C4H10TeS2Br4 (P1): calculated and measured properties

Volume
- calculated, r2SCAN+rVV10: 15.69 Å³/atom
- calculated, r2SCAN+D4: 16.08 Å³/atom
- experiment: 15.81 Å³/atom (120 K, diffraction)